Computed values

| Formula | Space group | System | Method | Result | measured |
|---|---|---|---|---|---|
| Sb2Te3 | P-3m1, #164 | - | r2SCAN+rVV10 | density 6.23 g cm⁻³; ΔE vs. competing phases -31 meV per atom; cohesive energy (E_coh) 2.75 eV atom⁻¹ | Sb2Te3 (R-3m): cohesive energy = 2.53 eV per atom (heats of formation); Sb2Te3 (rhombohedral, R-3m): density = 6.5 g/cm³ |
| chalcopyrite AgAlSe2 | - | - | HSE06+D3 | computed direct gap Eg^dir 2.44 eV; computed Eg^SOC 2.40 eV; density 5.14 g cm⁻³; ΔE vs. competing phases -33 meV per atom | band gap = 2.55 eV (chalcopyrite), band gap = 2.55 eV, density = 5.07 g/cm³ (chalcopyrite, X-ray) |
| (0001) LaPd5 surface | P6/mmm, #191 | slab: large | RPBE | RPBE ΔE_ads(*H) -0.545 eV | - |
| Mg2Au5Ga | Pbam | (041) surface | RPBE | RPBE ΔE_ads(*H) 0.309 eV; CO adsorption energy (RPBE) -0.27 eV; ΔE_H* − ΔE_CO* from RPBE 0.58 eV | - |